Calculated properties

- fcc copper (311) surface: r2SCAN meta-GGA work function 4.47 eV [experiment: work function = 4.42 eV ((311) face)]
- lanthanum oxytelluride (I4/mmm, No. 139): HSE06 hybrid DFT scattering efficiency of the strongest Raman line above 50 cm⁻¹ in HSE06 229.6 10⁻⁹ per cm and steradian, scattering efficiency of all the Raman lines above 50 cm⁻¹, longitudinal ones aside, in HSE06 405.2 10⁻⁹ per cm and steradian, share of the strongest Raman line in the spectrum's area, in HSE06 57 %, highest vibration at Γ, without the longitudinal shift, in HSE06 424 cm⁻¹
- LiNbWO6 (R3, No. 146): r2SCAN meta-GGA calculated band gap 3.47 eV
- cubic gallium antimonide: HSE06 with spin-orbit coupling calculated band gap 0.62 eV [experiment: band gap = 0.73 eV (zincblende, 300 K)]
- NiAs-type nickel(II) telluride: r2SCAN+rVV10 volume 18.0 Å³ per atom [experiment: volume = 18.15 Å³/atom (diffraction)]
- thortveitite-type indium disilicate: r2SCAN meta-GGA volume 12.0 Å³ per atom [experiment: volume = 11.89 Å³/atom (300 K, diffraction)]
- Cu3NbTe2S2 (Cmm2, No. 35): r2SCAN meta-GGA net moment 0.00 μB per atom
- Ba2Be2ZrO6 (R-3m, No. 166): HSE06 hybrid DFT calculated least direct gap 5.97 eV
- In2Al2Bi3As (Cmm2, No. 35): r2SCAN meta-GGA shear modulus 23 GPa, Young's modulus 59 GPa
- LiGeNbO5 (102) surface (Pnma, No. 62): r2SCAN+rVV10 ionization potential 6.94 eV
- PbGe4Si3 (I-42m, No. 121), temperature: 300: r2SCAN+rVV10 lattice thermal conductivity in its best direction at 300 K by the Boltzmann equation in r2SCAN 24.56 W/(m K), mean lattice thermal conductivity with one isotope of each element at 300 K by the Boltzmann equation in r2SCAN 24.31 W/(m K), share of the heat-carrying phonons' scattering that is by four-phonon collisions at 300 K by the Boltzmann equation in r2SCAN 8.8 %, free path beyond which half of the heat is carried at 300 K by the Boltzmann equation in r2SCAN 414.4 nm, lattice thermal conductivity along a at 300 K by the Boltzmann equation in r2SCAN 24.56 W/(m K), lattice thermal conductivity along b at 300 K by the Boltzmann equation in r2SCAN 24.56 W/(m K)
- MnAg3 (I4/mmm, No. 139): r2SCAN meta-GGA density 9.29 g/cm³, energy above competing phases 49 meV/atom, cohesive energy 2.92 eV/atom, states at Fermi level 0.25 per eV per atom
- L12 ZrPt3 (110) surface: r2SCAN+rVV10 work function 4.47 eV
- BeGeN2 (Pna21, No. 33): strained cells' levels (r2SCAN, without spin-orbit coupling) holes' deformation potential 2.7 eV
- AlSiCN (Pmn21, No. 31): r2SCAN+rVV10 shear modulus 160 GPa, Young's modulus 386 GPa
- TiNbVO6 (P21, No. 4): HSE06, on the structure from r2SCAN, of the electrons alone, at long wavelengths birefringence 0.107, refractive index 2.386
- MgZn4O5 (P21): r2SCAN meta-GGA energy of formation -1.88 eV per atom
- PtSn2O6 (P42/mnm), (210) surface: r2SCAN meta-GGA (remark: may be polar) surface energy 1.73 J/m²
- LaZn3Si (I4mm): r2SCAN meta-GGA bulk modulus 85 GPa
- GaGeSe (0001) surface (R-3m, No. 166): r2SCAN+D4 ionization potential 5.15 eV
- pyrostilpnite silver thioantimonite: r2SCAN+rVV10 bulk modulus 39 GPa
- Ti2Ta2Ga5Sb3 (P2), (001) surface: r2SCAN+rVV10 surface energy 1.44 J/m²
- Li6LaSb3 (R-3m): HSE06 hybrid DFT volume 20.7 Å³ per atom
- Se2S (C2): r2SCAN meta-GGA density 3.67 g/cm³, energy above competing phases 36 meV/atom, cohesive energy 2.63 eV/atom